First-principles data

optB86b-vdW run on trigonal Co2Al2Si (P-3m1, no. 164), Cd dopant on an Al site, 1 in 12 (remark: doubtful: it includes the strain energy of another functional's geometry) finished: energy of substitution = 1.81 eV
MEAM (force field) run on MnNi5 (Cmmm), (100) surface, 7.0 Å film finished: surface energy per unit area = 1.91 J/m2
EAM (force field) run on L12 PtAu3 finished: Debye temperature from elastic constants = 96.18 K
MACE-MPA-0 (machine-learned potential) run on rhombohedral Hf2IrAl3 (R-3m, no. 166), neutral Ir vacancy, 24-atom cell, from the pure elements finished: defect formation enthalpy ΔHf = 3.26 eV
DFT (r2SCAN) run on monoclinic FrK2Ag2AuBi2 (C2/m, no. 12) finished: theoretical band gap = 1.09 eV
DFT-LDA run on hexagonal Y4InSnC2 (P-6m2, no. 187), neutral interstitial Sn, 32-atom cell, from the pure elements (remark: doubtful: it includes the strain energy of another functional's geometry) finished: defect formation enthalpy ΔHf = -1.72 eV
DFT (r2SCAN) run on triclinic Ag7Al (P-1, no. 2), neutral B interstitial, 24-atom cell finished: largest atomic shift in the host crystal = 0.271 Å
r2SCAN+rVV10 run on tetragonal Co3Pd (I4/mmm, no. 139), (100) face, 5.4 Å film finished: net magnetization = 1.57 μB per atom
MACE-MPA-0 (machine-learned potential) run on Ti5Ga11 (P4mm) finished: G_VRH = 55.82 GPa, isotropic Young's modulus in the Voigt–Reuss–Hill (VRH) scheme = 142.5 GPa, elastic stiffness coefficient c11 = 173.9 GPa, elastic stiffness coefficient c12 = 84.86 GPa, elastic stiffness coefficient c13 = 68.45 GPa, elastic stiffness coefficient c33 = 166.5 GPa
DFT (r2SCAN) run on HfZrPd2Ge4 (P4mm) finished: a-axis lattice constant = 3.882 Å, lattice parameter c = 9.111 Å, density ρ = 9.349 g/cm3, average nearest-neighbor distance = 2.685 Å, average distance between Zr and its 12 nearest neighbours = 2.957 Å
HISS run on rhombohedral MgSnGe2O6 (R3, no. 146), atomically thin sheet, 1 layer finished: theoretical lowest direct bandgap = 5.552 eV
r2SCAN+SOC run on VRh2Ga (P4/mmm) finished: mean atomic volume = 13.5 Å³/atom
DFT (PBEsol) run on LaAg2Zn, (11-20)-oriented film, about 11 Å thick (on the ordered crystal's own axes), with Cu for the outermost Ag finished: work function φ = 3.51 eV
LDA+U run on cubic Ni2SiO4 (Fd-3m, no. 227) finished: maximum atom-resolved spin moment = 1.760 μB [experiment: Ni2SiO4 (Pnma): ordered moment 2.03 μB (for Ni, 2 K, neutron powder diffraction)]
r2SCAN+rVV10 run on RbSb (P212121), (100) surface, 10.8 Å film finished: ionization potential (IP) = 3.15 eV
hybrid DFT (HSE06) run on LiO2Cl, Br dopant on a Cl site in a sheet, 1 in 8 finished: theoretical largest energy gap near the Fermi level = 4.869 eV, theoretical E_gap (HOMO-LUMO) = 4.869 eV